[GGA-PBE] BaPbSn2O6 in I-42m, +3% biaxial strain in the (001) plane: cell volume per atom = 15 Å^3/atom
[SevenNet-0 (machine-learned potential)] In6AlAs7 in I-4m2, -1.5% uniaxial strain along [110]: strain energy = 0.823 meV/atom, axial stress under uniaxial loading (tensile positive) = -0.601 GPa
[GGA-PBEsol] Ag3Au3Sn2 in #187, with the lattice vectors of Ag3Cu3Sn2: DOS near EF (about ±0.2 eV) = 0.232 states/eV per atom
[r²SCAN] CaBi2Pb in P4/mmm, +1% uniaxial strain along [100]: DOS near EF (about ±0.2 eV) = 0.521 states/eV per atom, avg. Fermi velocity vF = 7.344 10⁵ m/s, strain energy = 0.229 meV/atom, axial stress under uniaxial loading (tensile positive) = 0.222 GPa
[PBE+U] SrNi2Ga2O7 in #15: magnetic moment per atom = 0.0 μB per atom
[PET-MAD-S 1.6 (machine-learned potential)] Pt2NiCuAl5 in #156, uniaxial strain ∥ [0001]: +0.75%: cell volume per atom = 16 Å^3/atom
[GGA-PBEsol] KLaHfNbO6 in #216, under 2.5 GPa pressure (remark: doubtful): lattice parameter a = 8.065 Å, ⟨d⟩ from the Hf site to its 6 NNs = 2.051 Å
[r²SCAN] Cu5Co3 in P-6m2: magnetic moment per atom = 0.7 μB per atom
[PET-OMAD-S (machine-learned potential)] Ba2PTaO6 in #225: cell volume per atom = 13 Å^3/atom
[GGA-PBE] monoclinic TaTe2 in #12: calculated band-gap energy = 0.0 eV; vs measured: band gap 0 eV (metallic, no gap)
[GGA-PBEsol] ZnCdFe4O8 in #216 (remark: not the ground state): cell volume per atom = 11 Å^3/atom
[revPBE] ScNbSn4 in #22, (010)-plane biaxial strain: +3%: DOS near EF (about ±0.2 eV) = 0.558 states/eV per atom, strain energy = 25.94 meV/atom, mean biaxial stress (tension positive) = 5.423 GPa
[PBE0@PBE] GeSi2N4 in Cc: calculated Eg (direct) = 5.589 eV
[LDA (VWN)] FeCl2 in #166, (0001)-plane biaxial strain: -0.75%: DOS near EF (about ±0.2 eV) = 0.797 states/eV per atom, avg. Fermi velocity vF = 1.456 10⁵ m/s, DOS spin polarization near EF = -100 %, max. atomic spin moment ms = 3.488 Bohr magnetons; vs measured: unstrained FeCl2 (hexagonal, R-3m): ordered moment 4.4 μB (for Fe, neutron diffraction)
[r²SCAN] Pb4Zr2Sb2O13 in #44, under 6 GPa pressure: cell volume per atom = 14 Å^3/atom
[PET-OMAD-S (machine-learned potential)] HfIn3N4 in Pm-3m: ΔHf = -0.3 eV per atom
[AM05] HfO2 in P42/nmc, +3% shear strain between [100] and [001]: strain energy = 0.707 meV/atom, shear stress = 0.674 GPa
[GGA-PBEsol] LiBiPb2O6 in #146, (0001)-plane biaxial strain: -0.5%: directional harmonic mean hole mass ⟨1/mh*⟩⁻¹ = 1.927 m₀, strain energy = 0.500 meV/atom, mean biaxial stress (tension positive) = -0.863 GPa
[GGA-PBE] CdInGaO4 in #74, (100)-plane biaxial strain: -1.5%: directional harmonic mean hole mass ⟨1/mh*⟩⁻¹ = 1.336 m₀, strain energy = 4.796 meV/atom, mean biaxial stress (tension positive) = -3.703 GPa
[MACE-MPA-0+D3(BJ) (machine-learned potential)] Mo3WS8 in #44: B0 = 74 GPa
[GGA-PBEsol] Cu6GaPb in #25, uniaxial strain ∥ [100]: -1%: cell volume per atom = 14 Å^3/atom
[GGA-PBE] Ru2IrNiSi8 in #160: cell volume per atom = 15 Å^3/atom
[PET-OMat-S+D3(BJ) (machine-learned potential)] cubic perovskite CsSnF3: wavenumber of the lowest-lying optical phonon at the Brillouin zone centre (negative if imaginary) = -162.5 cm-1
[r²SCAN] SnSiO4 in #5 (remark: doubtful: it includes the strain energy of another functional's geometry): ΔHf = -2.2 eV per atom
[GGA-PBEsol] Mn2STe in #156 (remark: not the ground state): crystal density = 4.463 g/cc, mean nearest-neighbor separation = 2.453 Å, lattice parameter a = 4.097 Å, c = 6.897 Å, ⟨d⟩ from the Mn site to its 4 NNs = 2.547 Å
[GGA-PBEsol] hexagonal ReB2, uniaxial [1-100] strain of +2%, laterally clamped: DOS near EF (about ±0.2 eV) = 0.212 states/eV per atom, strain energy = 7.141 meV/atom, axial stress under uniaxial loading (tensile positive) = 12.48 GPa
[GGA-PBEsol] Y2NiAlO6 in #148, (0001)-plane biaxial strain: -1%: DOS near EF (about ±0.2 eV) = 0.336 states/eV per atom, DOS spin polarization near EF = 100 %, max. atomic spin moment ms = 0.735 Bohr magnetons, strain energy = 2.872 meV/atom, mean biaxial stress (tension positive) = -4.278 GPa
[GGA-PBEsol] WMoSe4, 2D slab, uniaxial Δa/a0 = +1.5%, with a the shortest lattice vector: ionization potential (IP) = 5.3 eV
[LDA (VWN)] columbite-type SnO2, under 7.5 GPa pressure: calculated band-gap energy = 1.6 eV; vs measured: SnO2 (Pbcn): band gap 3.74 eV (film, optical transmission)
[GW (G0W0 from PBE)] half-Heusler YPtSb: calculated band-gap energy = 0.5 eV; vs measured: band gap 0.16 eV (high-temperature resistivity)
[r2SCAN+rVV10] Sn3GeO8 in #47: directional harmonic mean hole mass ⟨1/mh*⟩⁻¹ = 1.562 m₀
[MEAM (force field)] CoFe3 in #123: cell volume per atom = 12 Å^3/atom